Task: estimate the SCAN result for lonsdaleite germanium (11-20) (16.2 Å film, hydrogen-capped).
Answer: electron affinity 3.7 eV

Task: estimate the r2SCAN meta-GGA result for neutral interstitial Li (Li_i) in ordered Sn0.5Ge0.1Si0.4 (space group Cm) (30-atom cell).
Answer: density of states within about 0.4 eV of the Fermi level 0.200 states/eV per atom

Q: What does PW91 give for T2-Al2MgC2 (10-11) (space group P-3m1) (5.2 Å film)?
A: The calculated smallest direct gap is 1.683 eV.

Q: What does DFT-LDA give for Si-site Sb (SbSi) in ordered BeSi0.5Ge0.5As2 (space group I-4) (1 in 5) (remark: doubtful: it includes the strain energy of another functional's geometry)?
A: The substitution energy is 1.6 eV.

Task: estimate the PET-MAD-S 1.6 (machine-learned potential) result for a neutral W vacancy (VW) in a sheet of tungsten disulfide (36-atom cell, W-rich).
Answer: formation energy 5.6 eV

Q: What does DFT (PBE) give for Heusler AlMn2V (110) (6.2 Å film) (remark: doubtful)?
A: The calculated band gap is 0.0 eV.

Task: estimate the PET-OMat-S (machine-learned potential) result for ordered Sn0.5Si0.375Ge0.125 (space group Cm).
Answer: formation energy 0.1 eV per atom

Q: What does DFT (PBEsol) give for the (101) surface of epsilon-TiH2 (space group I4/mmm) (5.0 Å film)?
A: The distance between the film's outermost nuclei is 4.209 Å and the shortest distance between two atoms is 1.899 Å.

Task: estimate the vdW-DF-cx result for C14 Al2Hf.
Answer: density of states within about 0.4 eV of the Fermi level 0.354 states/eV per atom

Q: What does DFT-LDA give for the (100) surface of SnSiO4 (space group P-421m) (8.9 Å film) (remark: doubtful: it includes the strain energy of another functional's geometry)?
A: The surface energy is 1.5 J/m².

Q: What does r2SCAN meta-GGA give for N-site S (SN) (site 1 of 6) in Nb3TiHf2N6 (space group P3m1) (1 in 24)?
A: The density of states within about 0.4 eV of the Fermi level is 0.306 states/eV per atom.

Task: estimate the DFT (PBE) result for Ir2RuSc3P3 (space group Amm2) (remark: doubtful: it includes the strain energy of another functional's geometry).
Answer: formation energy -1.2 eV per atom

Task: estimate the DFT-LDA result for TaHfC2 (110) (space group P4/mmm) (6.8 Å film).
Answer: surface energy 2.0 J/m²

Task: estimate the r2SCAN meta-GGA result for Zn-site Ni (NiZn) (site 1 of 5) in Zn5CdO6 (space group P3m1) (1 in 15) (remark: doubtful: the moment doesn't fit the electron count, so bands are partly filled on this k-mesh).
Answer: calculated widest gap near the Fermi level 0.594 eV and calculated gap between filled and empty levels 0.000 eV

Q: What does HSE03 give for wurtzite indium phosphide (10-10) (10.9 Å film)?
A: The calculated smallest direct gap is 1.505 eV.
Measurements on InP (P63mc) find a band gap of 1.42 eV (nanostructure, 300 K, photoluminescence).

Task: estimate the r2SCAN meta-GGA result for the (100) surface of BPS4 (space group I-4) (13.2 Å film).
Answer: ionization potential 5.8 eV